When ZrSi2O6 in C2/c is calculated with hybrid DFT (HSE06), the computed E$_{g}$ is 6.79 eV. When W$_{9}$Tc$_{11}$Zn$_{3}$Si$_{37}$ in No. 99 is calculated with DFT (r2SCAN), the computed E$_{g}$ is 0.00 eV. We ran DFT (r2SCAN) on Sr$_{7}$Zr(BO$_{3}$)$_{6}$ in No. 148 and found that its computed E$_{g}$ is 4.68 eV. When calcite-type indium borate (start: r²SCAN) is calculated with GW (G0W0 from r²SCAN), the computed E$_{g}$ is 5.56 eV. In experiments on it, the band gap is 5.4 eV (powder).